| formula | symmetry | case | theory | remark | ω_max(Γ) [cm⁻¹] | experiment |
|---|---|---|---|---|---|---|
| Ga2AlPAs2 | No. 8 | - | PET-OMAD-S (machine-learned potential) | without LO-TO splitting | 410 | - |
| WMoS4 | - | sheet, +2% biaxial strain in its plane | DFT (PBE) | without LO-TO splitting | 436 | - |
| Fe3CoNi | No. 160 | - | MEAM (force field) | without LO-TO splitting | 290 | - |
| 2H-germanium | - | - | PET-OMAD-S (machine-learned potential) | without LO-TO splitting | 285 | highest zone-centre phonon = 299 cm⁻¹ (4-layer polytype, powder, Raman) |
| cubic Laves phase Au2Pb | - | +1% biaxial strain in the (001) plane | r2SCAN meta-GGA | without LO-TO splitting | 171 | - |
| Ti2ScAlO6 | No. 123 | - | MACE-MPA-0 (machine-learned potential) | without LO-TO splitting | 881 | - |
| P2TaOsO8 | No. 82 | - | SevenNet-0 (machine-learned potential) | without LO-TO splitting | 862 | - |
| In4B2P3Sb3 | No. 156 | - | PET-OMAD-S (machine-learned potential) | without LO-TO splitting | 665 | - |
| TiW | No. 221 | +1% biaxial strain in the (001) plane | DFT (PBE) | without LO-TO splitting | 239 | - |
| Si3C5 | No. 215 | -2.25% biaxial strain in the (001) plane | WC | without LO-TO splitting | 929 | - |
| In2Ga2N3As | No. 156 | - | GFN1-xTB (tight binding) | doubtful: it relaxed to a cell whose proportions differ from the given one's by over 8%; without LO-TO splitting | 449 | - |
| WMoO4 | No. 187 | -3% biaxial strain in the (0001) plane | PBE+D3(BJ) | without LO-TO splitting | 764 | - |
| NiAs-type SnCu | No. 194 | +0.5% uniaxial strain along [0001] | DFT-LDA | without LO-TO splitting | 241 | - |
| delta-tungsten mononitride | - | +3.6% uniaxial strain along [1-100], other dimensions held | DFT (PBEsol) | without LO-TO splitting | 461 | - |
| Hg5S4Se | No. 160 | - | PET-OMAD-S (machine-learned potential) | without LO-TO splitting | 277 | - |
| Al2Ge2O5 | P-3m1 | - | rVV10 | without LO-TO splitting | 628 | - |
| Ga2BAs3 | No. 44 | -3% biaxial strain in the (010) plane | DFT-LDA | without LO-TO splitting | 628 | - |
| In2PSb | P3m1 | +1.5% uniaxial strain along [0001], other dimensions held | DFT-LDA | without LO-TO splitting | 294 | - |
| Cd2ZnSeTe2 | No. 156 | +0.75% biaxial strain in the (0001) plane | Stillinger-Weber (force field) | without LO-TO splitting | 267 | - |
| CdHgTe2 | No. 156 | - | r2SCAN meta-GGA | without LO-TO splitting | 139 | - |
| Ga8Te2Se3S3 | No. 156 | - | PBE+D3(BJ) | without LO-TO splitting | 315 | - |
| wurtzite GaN | P63mc | - | DFT-LDA | without LO-TO splitting | 698 | highest zone-centre phonon = 692 cm⁻¹ (300 K, inelastic x-ray scattering) |
| AuIn | No. 123 | +2% uniaxial strain along [001] | MACE-MPA-0 (machine-learned potential) | without LO-TO splitting | 82 | - |
| La2Au4AgSn | R-3m | - | DFT (PBE) | without LO-TO splitting | 133 | - |